DFT results

According to r²SCAN, BeB12C2 in R-3m (treated as non-magnetic) has an energy of formation of -0.05 eV/atom.

At the r2SCAN+rVV10 level, the (100) surface of Cs2RbYBr6 in Fm-3m (remark: perhaps lowered by a distortion) shows a surface energy of 0.20 J/m2.

According to AMSET (on r2SCAN's bands), CuGa2AsTe2 in I-4m2 has a mobility of electrons in the cell of 6243.9 cm²/(V s) and a mobility of holes in the cell of 412.1 cm²/(V s).

According to r2SCAN+U, NaGe2VO6 in C2/c has an energy of formation of -2.14 eV/atom.

According to r²SCAN, a (11-20)-oriented surface of MnPtAl in P63/mmc has a surface energy of 1.77 J/m2.

At the the relaxation of a second structure type (r2SCAN) level, half-Heusler TiRhSb shows a calculated change of the functional's gap to the ZrBeSi-type form of -0.94 eV and a change of volume to the ZrBeSi-type form of -10.9 %.

At the r²SCAN level, V5Al2C3 in R-3m shows a volume of 11.3 Å³/atom.

According to r²SCAN, MnGa4 in Im-3m has a shear modulus of 68 GPa and a Young's modulus of 162 GPa.

According to r²SCAN, the (310) surface of RbCu2S3 in C2/m has a work function of 4.12 eV.

At the r2SCAN+U level, HoFeO3 perovskite shows an energy of formation of -2.91 eV/atom. Experimentally, HoFeO3 (Pnma) has a formation enthalpy of -1364 kJ/mol, or -2.828 eV/atom (298.15 K, solid-state electrochemical cells and DSC).

According to r²SCAN, Ti4Sn in P21/m (remark: the magnetic order is undecided) has a net moment of 0.15 μB/atom.

At the r2SCAN+rVV10 level, AgBiP2S6 in P-1 shows a shear modulus of 18 GPa and a Young's modulus of 44 GPa.

At the r²SCAN level, MgHgZn2Se4 in I-42m shows a density of 5.55 g/cm³, an energy above competing phases of 20 meV/atom and a cohesive energy of 2.74 eV/atom.

According to G0W0@r2SCAN, CdAlSbTe in R3m has a calculated excess of the least direct gap over the band gap by G0W0, before the exciton of 0.00 eV.

According to r²SCAN, ScMn2 in Cmcm has a shear modulus of 60 GPa and a Young's modulus of 138 GPa.

According to r²SCAN, Heusler Ni2MnSb in Fm-3m has a density of 8.91 g/cm³, an energy above competing phases of 109 meV/atom, a cohesive energy of 3.96 eV/atom and a states at Fermi level of 0.51 per eV per atom.

At the r2SCAN+rVV10 level, CdGaSbS in Pmn21 shows a volume of 26.6 Å³/atom.

At the r²SCAN level, a (131)-oriented surface of BaAg3F6 in Cmmm shows a surface energy of 0.31 J/m2.

According to HSE, AgCuHgSnTe4 in I-4 has a calculated least direct gap of 0.29 eV.

At the r²SCAN level, CaCu5 in P6/mmm shows a net moment of 0.00 μB/atom.

According to r2SCAN+rVV10, the (13-1) surface of CdBiP in C2 has a surface energy of 0.58 J/m2.

At the diffusion Monte Carlo on cohesion (with LDA's fixed nodes, against r2SCAN+rVV10) level, BaCa2N2 in P-3m1 shows a correction by diffusion Monte Carlo to the cohesive energy of -0.30 eV per atom.

According to r2SCAN+U, triclinic NiV2O6 (remark: the magnetic order is undecided) has a largest atomic moment of 1.67 μB, a magnetisation of 0.24 T and a lead of parallel spins over the best other order of -1 meV per magnetic atom.

At the r²SCAN level, Mn3Ga2Al2 in C2/m shows a shear modulus of 71 GPa and a Young's modulus of 172 GPa.